formula  space group  system  functional  remark  result  lab value
stannite ZnCu2GeS4  I-42m  ε_biax = -0.5% in the (001) plane  r2SCAN  without LO-TO splitting  top optical phonon 375 cm-1  -
Zr<sub>3</sub>VN<sub>4</sub>  Pmm2  lattice parameters set to Zr<sub>3</sub>TiN<sub>4</sub> values  AM05  -  calculated band gap 0.00 eV  -
In<sub>3</sub>GaPSb<sub>3</sub>  Amm2  -  r2SCAN  -  volume 31.2 Å³/atom  -
half-Heusler TaIrGe  -  -  PBEsol  -  elastic constant C44 101.2 GPa; Poisson's ratio (Hill average) 0.334; longitudinal speed of sound in a polycrystal 4.822 km/s; transverse speed of sound in a polycrystal 2.410 km/s; elastic Debye temperature 309.3 K  -
Cs<sub>2</sub>SrCl<sub>4</sub>  I4/mmm  -  PET-OMat-S (machine-learned potential)  without LO-TO splitting  top optical phonon 235 cm-1  -
SrIrRhS6  P312  -  HISS  doubtful: it relaxed to a cell whose proportions differ from the given one's by over 8%  density of states within about 0.2 eV of the Fermi level 0.337 states/eV per atom  -
KGaPo<sub>2</sub>  I4/mcm  -  r2SCAN  -  volume 35.1 Å³/atom  -
Cs2RbInF4  P2/m  -  WC  doubtful  hole mass (harmonic mean over directions) 1.671 m_e  -
Nb<sub>4</sub>GaSiN<sub>2</sub>  P-6m2  -  PET-OMat-S (machine-learned potential)  without LO-TO splitting  top optical phonon 516 cm-1  -
Ca<sub>3</sub>SiF<sub>2</sub>  Cmcm  -  r2SCAN  -  lowest optical phonon at the zone centre (negative if imaginary) 65.11 cm⁻¹; mean electronic relative permittivity 8.391; long-wavelength refractive index (mean over directions) 2.897  -
MgLu<sub>3</sub>N  Pm-3m  -  MACE-MPA-0 (machine-learned potential)  -  longitudinal speed of sound in a polycrystal 4.128 km/s; transverse speed of sound in a polycrystal 2.253 km/s; elastic Debye temperature 271.1 K  -
SnHg<sub>2</sub>MgTe<sub>4</sub>  I-4  -  SCAN  doubtful: it includes the strain energy of another functional's geometry  energy of formation -0.27 eV/atom  -
Au3Cu  Pm-3m  -1% biaxial strain in the (110) plane  WC  doubtful: the k-mesh, or the interpolation on it, may be too coarse  density of states within about 0.2 eV of the Fermi level 0.315 states/eV per atom; mean Fermi velocity 8.375 10⁵ m/s  -
KClF2  P63/mmc  -  LDA  -  mean electron mass 1.25 m_e  -
LiCuAl<sub>2</sub>Se<sub>4</sub>  I-4  -  evGW@r2SCAN  -  calculated smallest direct gap 3.338 eV  -
Mg<sub>3</sub>ZnO<sub>4</sub>  Pmmm  under 8 GPa pressure  r2SCAN  -  calculated smallest direct gap 4.641 eV  -
PtIr<sub>2</sub>Si<sub>4</sub>  R-3m  under 3 GPa pressure  MACE-MPA-0 (machine-learned potential)  without LO-TO splitting  top optical phonon 369 cm-1  -
NiZnSi  Pmmm  -  HSE06  -  energy of formation -0.20 eV/atom  -
Pd<sub>2</sub>CuZn<sub>6</sub>  P-62m  -  vdW-DF3-opt2  -  energy of formation -0.26 eV/atom  -
AgIn<sub>2</sub>AsS<sub>2</sub>  I-4m2  -  r2SCAN  -  calculated smallest direct gap 0.246 eV  -
PbC<sub>2</sub>O<sub>4</sub>  C2/c  -  HSE06  -  calculated band gap 4.31 eV  -
Zr<sub>3</sub>Nb<sub>3</sub>Ir<sub>2</sub>  Pmm2  -  r2SCAN  -  phonon-limited resistivity at 300 K 43.6 μΩ cm  -
CoAgTe4  P2/m  at 1 GPa  BLYP  -  volume 28.0 Å³/atom  -
PbGaAlS<sub>4</sub>  P4/nbm  -  CAM-B3LYP  -  elastic constant C33 119.8 GPa; elastic constant C44 20.33 GPa; Poisson's ratio (Hill average) 0.272; longitudinal speed of sound in a polycrystal 4.015 km/s; transverse speed of sound in a polycrystal 2.246 km/s; elastic Debye temperature 257.2 K  -
Ti2AgAl3  P3m1  -  PET-OMat-S (machine-learned potential)  -  elastic constant C44 29.44 GPa; Poisson's ratio (Hill average) 0.344; longitudinal speed of sound in a polycrystal 5.382 km/s; transverse speed of sound in a polycrystal 2.627 km/s; elastic Debye temperature 341.8 K  -
Pb<sub>3</sub>Hg<sub>2</sub>Se<sub>3</sub>Te<sub>2</sub>  Cm  -  PET-OMat-S (machine-learned potential)  -  shear modulus (Hill average) 10.77 GPa; Young's modulus (Hill average) 27.47 GPa; Poisson's ratio (Hill average) 0.275; longitudinal speed of sound in a polycrystal 2.102 km/s; transverse speed of sound in a polycrystal 1.170 km/s; elastic Debye temperature 122.2 K  -
ZrGeO<sub>4</sub>  I4<sub>1</sub>md  lattice parameters set to ZrPbO<sub>4</sub> values  M06-SX  -  calculated band gap 3.06 eV  -
Zr<sub>3</sub>Cu<sub>4</sub>Si<sub>2</sub>  P-62m  lattice parameters set to Zr<sub>3</sub>Cu<sub>4</sub>Ge<sub>2</sub> values  r2SCAN  doubtful  phonon-limited resistivity at 300 K 84.6 μΩ cm  -
PdNiSi<sub>4</sub>  R-3m  -  r2SCAN  -  volume 14.5 Å³/atom  -
3R-Ta<sub>2</sub>CS<sub>2</sub>  -  -  r2SCAN+D3(BJ)  -  lowest optical phonon at the zone centre (negative if imaginary) 111.5 cm⁻¹  -
CdGaAlSSe<sub>3</sub>  P1  -  PBEsol  -  volume 24.5 Å³/atom  -
ilmenite-type ZnSnO3  R-3  -  HSEsol  -  calculated smallest direct gap 3.301 eV  band gap = 3.7 eV (powder, optical absorption)